Simulation summary

DFT (r2SCAN) gives tetragonal CuIr2Rh9 (P4/mmm) (remark: metallic, and in good metals electrons carry most of the heat) a K/μ of 1.88, a longitudinal sound velocity of 5.90 km s⁻¹, a S-wave velocity VS of 3.29 km s⁻¹, an average sound velocity of 3.67 km s⁻¹, a Debye temperature (ΘD) of 457 K and a minimum lattice thermal conductivity κ_min of 1.2 W/m-K.

DFT (r2SCAN) gives monoclinic ScLa2 (C2/m) (remark: metallic, and in good metals electrons carry most of the heat) a K/μ of 1.42, a longitudinal sound velocity of 3.26 km s⁻¹, a S-wave velocity VS of 1.97 km s⁻¹, an average sound velocity of 2.18 km s⁻¹, a Debye temperature (ΘD) of 200 K and a minimum lattice thermal conductivity κ_min of 0.38 W/m-K.

DFT (r2SCAN) gives La2AgAlS5 (Cmc21) a K/μ of 2.30, a longitudinal sound velocity of 4.68 km s⁻¹, a S-wave velocity VS of 2.46 km s⁻¹, an average sound velocity of 2.75 km s⁻¹, a Debye temperature (ΘD) of 292 K and a minimum lattice thermal conductivity κ_min of 0.68 W/m-K.

DFT (r2SCAN) predicts that orthorhombic Al6W (Cmcm) (remark: metallic, and in good metals electrons carry most of the heat) has a K/μ of 1.89, a longitudinal sound velocity of 6.05 km s⁻¹, a S-wave velocity VS of 3.37 km s⁻¹, an average sound velocity of 3.76 km s⁻¹, a Debye temperature (ΘD) of 437 K and a minimum lattice thermal conductivity κ_min of 1.1 W/m-K.

DFT (r2SCAN) predicts that monoclinic Al6La4O15 (C2/c) has a K/μ of 2.66, a longitudinal sound velocity of 5.26 km s⁻¹, a S-wave velocity VS of 2.64 km s⁻¹, an average sound velocity of 2.96 km s⁻¹, a Debye temperature (ΘD) of 369 K and a minimum lattice thermal conductivity κ_min of 1.0 W/m-K.

r2SCAN+U gives orthorhombic MnLuO3 (Pnma) a K/μ of 2.35, a longitudinal sound velocity of 5.83 km s⁻¹, a S-wave velocity VS of 3.04 km s⁻¹, an average sound velocity of 3.40 km s⁻¹, a Debye temperature (ΘD) of 455 K and a minimum lattice thermal conductivity κ_min of 1.3 W/m-K.

DFT (r2SCAN) gives tetragonal Zn3Au4MgSr2 (P-4m2) (remark: metallic, and in good metals electrons carry most of the heat) a K/μ of 4.55, a longitudinal sound velocity of 3.11 km s⁻¹, a S-wave velocity VS of 1.28 km s⁻¹, an average sound velocity of 1.45 km s⁻¹, a Debye temperature (ΘD) of 155 K and a minimum lattice thermal conductivity κ_min of 0.40 W/m-K.

DFT (r2SCAN) predicts that monoclinic Sn4Al2Ca3 (C2/m) (remark: metallic, and in good metals electrons carry most of the heat) has a K/μ of 2.05, a longitudinal sound velocity of 4.06 km s⁻¹, a S-wave velocity VS of 2.20 km s⁻¹, an average sound velocity of 2.46 km s⁻¹, a Debye temperature (ΘD) of 244 K and a minimum lattice thermal conductivity κ_min of 0.52 W/m-K.

r2SCAN+rVV10 gives triclinic C30H22N4O8 (P-1) a K/μ of 2.45, a longitudinal sound velocity of 4.88 km s⁻¹, a S-wave velocity VS of 2.51 km s⁻¹, an average sound velocity of 2.81 km s⁻¹, a Debye temperature (ΘD) of 398 K and a minimum lattice thermal conductivity κ_min of 1.2 W/m-K.

DFT (r2SCAN) gives monoclinic Rh4La4O11 (Pm) a K/μ of 2.79, a longitudinal sound velocity of 5.73 km s⁻¹, a S-wave velocity VS of 2.82 km s⁻¹, an average sound velocity of 3.17 km s⁻¹, a Debye temperature (ΘD) of 401 K and a minimum lattice thermal conductivity κ_min of 1.1 W/m-K.

r2SCAN+U gives monoclinic PdFeLa2O6 (C2/m) a K/μ of 3.29, a longitudinal sound velocity of 5.67 km s⁻¹, a S-wave velocity VS of 2.64 km s⁻¹, an average sound velocity of 2.97 km s⁻¹, a Debye temperature (ΘD) of 380 K and a minimum lattice thermal conductivity κ_min of 1.1 W/m-K.

DFT (r2SCAN) predicts that tetragonal Mn5V4Ti (P4/mmm) (remark: metallic, and in good metals electrons carry most of the heat) has a K/μ of 0.83, a longitudinal sound velocity of 5.26 km s⁻¹, a S-wave velocity VS of 3.58 km s⁻¹, an average sound velocity of 3.90 km s⁻¹, a Debye temperature (ΘD) of 492 K and a minimum lattice thermal conductivity κ_min of 1.2 W/m-K.

DFT (r2SCAN) gives Sc3MgZn8 (P3m1) (remark: metallic, and in good metals electrons carry most of the heat) a K/μ of 1.53, a longitudinal sound velocity of 5.34 km s⁻¹, a S-wave velocity VS of 3.15 km s⁻¹, an average sound velocity of 3.49 km s⁻¹, a Debye temperature (ΘD) of 409 K and a minimum lattice thermal conductivity κ_min of 1.0 W/m-K.

DFT (r2SCAN) gives ScNbNi2Sn2 (R3m) a K/μ of 1.66, a longitudinal sound velocity of 5.57 km s⁻¹, a S-wave velocity VS of 3.22 km s⁻¹, an average sound velocity of 3.58 km s⁻¹, a Debye temperature (ΘD) of 404 K and a minimum lattice thermal conductivity κ_min of 0.97 W/m-K.

DFT (r2SCAN) gives tetragonal PdRh2Nb3 (P4/mmm) (remark: metallic, and in good metals electrons carry most of the heat) a K/μ of 2.82, a longitudinal sound velocity of 5.64 km s⁻¹, a S-wave velocity VS of 2.77 km s⁻¹, an average sound velocity of 3.11 km s⁻¹, a Debye temperature (ΘD) of 369 K and a minimum lattice thermal conductivity κ_min of 0.99 W/m-K.

DFT (r2SCAN) gives monoclinic La5O2NS4 (C2/m) a K/μ of 2.04, a longitudinal sound velocity of 5.00 km s⁻¹, a S-wave velocity VS of 2.72 km s⁻¹, an average sound velocity of 3.04 km s⁻¹, a Debye temperature (ΘD) of 321 K and a minimum lattice thermal conductivity κ_min of 0.74 W/m-K.

DFT (r2SCAN) gives Dy2(SO3)2(SO4)·2H2O (C2/c) a K/μ of 1.92, a longitudinal sound velocity of 5.11 km s⁻¹, a S-wave velocity VS of 2.83 km s⁻¹, an average sound velocity of 3.15 km s⁻¹, a Debye temperature (ΘD) of 414 K and a minimum lattice thermal conductivity κ_min of 1.2 W/m-K.

DFT (r2SCAN) gives hexagonal InCuMg (P-62m) (remark: metallic, and in good metals electrons carry most of the heat) a K/μ of 2.15, a longitudinal sound velocity of 4.32 km s⁻¹, a S-wave velocity VS of 2.32 km s⁻¹, an average sound velocity of 2.59 km s⁻¹, a Debye temperature (ΘD) of 293 K and a minimum lattice thermal conductivity κ_min of 0.72 W/m-K.

DFT (r2SCAN) gives VIr2Pd (Ama2) (remark: metallic, and in good metals electrons carry most of the heat) a K/μ of 2.16, a longitudinal sound velocity of 5.46 km s⁻¹, a S-wave velocity VS of 2.92 km s⁻¹, an average sound velocity of 3.27 km s⁻¹, a Debye temperature (ΘD) of 404 K and a minimum lattice thermal conductivity κ_min of 1.1 W/m-K.

r2SCAN+rVV10 gives orthorhombic Ag2TeS (Cmc21) (remark: metallic, and in good metals electrons carry most of the heat) a K/μ of 5.70, a longitudinal sound velocity of 3.10 km s⁻¹, a S-wave velocity VS of 1.17 km s⁻¹, an average sound velocity of 1.33 km s⁻¹, a Debye temperature (ΘD) of 136 K and a minimum lattice thermal conductivity κ_min of 0.36 W/m-K.

r2SCAN+rVV10 predicts that Ba4BiI5 (Immm) has a K/μ of 1.95, a longitudinal sound velocity of 2.60 km s⁻¹, a S-wave velocity VS of 1.44 km s⁻¹, an average sound velocity of 1.60 km s⁻¹, a Debye temperature (ΘD) of 131 K and a minimum lattice thermal conductivity κ_min of 0.23 W/m-K.

DFT (r2SCAN) gives tetragonal AlAgNi6 (P4/mmm) (remark: metallic, and in good metals electrons carry most of the heat) a K/μ of 2.44, a longitudinal sound velocity of 5.77 km s⁻¹, a S-wave velocity VS of 2.97 km s⁻¹, an average sound velocity of 3.33 km s⁻¹, a Debye temperature (ΘD) of 438 K and a minimum lattice thermal conductivity κ_min of 1.3 W/m-K.

DFT (r2SCAN) gives orthorhombic GaCuPt2 (Cmmm) (remark: metallic, and in good metals electrons carry most of the heat) a K/μ of 3.09, a longitudinal sound velocity of 4.42 km s⁻¹, a S-wave velocity VS of 2.10 km s⁻¹, an average sound velocity of 2.36 km s⁻¹, a Debye temperature (ΘD) of 292 K and a minimum lattice thermal conductivity κ_min of 0.83 W/m-K.

DFT (r2SCAN) predicts that LiNbO3-type TiMgO3 (R3c) has a K/μ of 1.96, a longitudinal sound velocity of 8.68 km s⁻¹, a S-wave velocity VS of 4.79 km s⁻¹, an average sound velocity of 5.33 km s⁻¹, a Debye temperature (ΘD) of 732 K and a minimum lattice thermal conductivity κ_min of 2.2 W/m-K. In experiments on TiMgO3 (R-3), the Debye temperature is 687 K (from elastic constants, from the density and sound velocities measured by Liebermann). In experiments on TiMgO3 (ilmenite structure, R-3), the longitudinal speed of sound is 8.38 km/s (polycrystal) and the transverse speed of sound is 4.49 km/s (polycrystal).

r2SCAN+rVV10 gives triclinic C14H12N2O4Pb (P-1) a K/μ of 2.24, a longitudinal sound velocity of 3.29 km s⁻¹, a S-wave velocity VS of 1.74 km s⁻¹, an average sound velocity of 1.94 km s⁻¹, a Debye temperature (ΘD) of 271 K and a minimum lattice thermal conductivity κ_min of 0.82 W/m-K.

DFT (r2SCAN) gives hexagonal Sr7H12Br2 (P-6) a K/μ of 1.39, a longitudinal sound velocity of 4.53 km s⁻¹, a S-wave velocity VS of 2.75 km s⁻¹, an average sound velocity of 3.03 km s⁻¹, a Debye temperature (ΘD) of 354 K and a minimum lattice thermal conductivity κ_min of 0.85 W/m-K.

DFT (r2SCAN) gives monoclinic SbOCl (P21/c) a K/μ of 1.48, a longitudinal sound velocity of 2.73 km s⁻¹, a S-wave velocity VS of 1.63 km s⁻¹, an average sound velocity of 1.80 km s⁻¹, a Debye temperature (ΘD) of 189 K and a minimum lattice thermal conductivity κ_min of 0.41 W/m-K.

DFT (r2SCAN) gives L21 InZrPd2 (remark: metallic, and in good metals electrons carry most of the heat) a K/μ of 4.26, a longitudinal sound velocity of 4.52 km s⁻¹, a S-wave velocity VS of 1.91 km s⁻¹, an average sound velocity of 2.16 km s⁻¹, a Debye temperature (ΘD) of 246 K and a minimum lattice thermal conductivity κ_min of 0.68 W/m-K. When it is measured, the Debye temperature is 236 K (Heusler, ceramic, calorimetric, specific heat).

DFT (r2SCAN) gives orthorhombic Ir5RuV2 (Amm2) (remark: metallic, and in good metals electrons carry most of the heat) a K/μ of 1.74, a longitudinal sound velocity of 5.85 km s⁻¹, a S-wave velocity VS of 3.34 km s⁻¹, an average sound velocity of 3.71 km s⁻¹, a Debye temperature (ΘD) of 462 K and a minimum lattice thermal conductivity κ_min of 1.2 W/m-K.

DFT (r2SCAN) predicts that tetragonal Al2ScCa (P4/mmm) (remark: metallic, and in good metals electrons carry most of the heat) has a K/μ of 1.66, a longitudinal sound velocity of 6.14 km s⁻¹, a S-wave velocity VS of 3.54 km s⁻¹, an average sound velocity of 3.94 km s⁻¹, a Debye temperature (ΘD) of 418 K and a minimum lattice thermal conductivity κ_min of 0.94 W/m-K.

DFT (r2SCAN) gives tetragonal Al2ZnV (P4/mmm) (remark: metallic, and in good metals electrons carry most of the heat) a K/μ of 1.27, a longitudinal sound velocity of 6.75 km s⁻¹, a S-wave velocity VS of 4.18 km s⁻¹, an average sound velocity of 4.61 km s⁻¹, a Debye temperature (ΘD) of 563 K and a minimum lattice thermal conductivity κ_min of 1.4 W/m-K.

r2SCAN+U gives triclinic NiInB2O6 (P-1) a K/μ of 1.96, a longitudinal sound velocity of 7.30 km s⁻¹, a S-wave velocity VS of 4.02 km s⁻¹, an average sound velocity of 4.48 km s⁻¹, a Debye temperature (ΘD) of 631 K and a minimum lattice thermal conductivity κ_min of 1.9 W/m-K.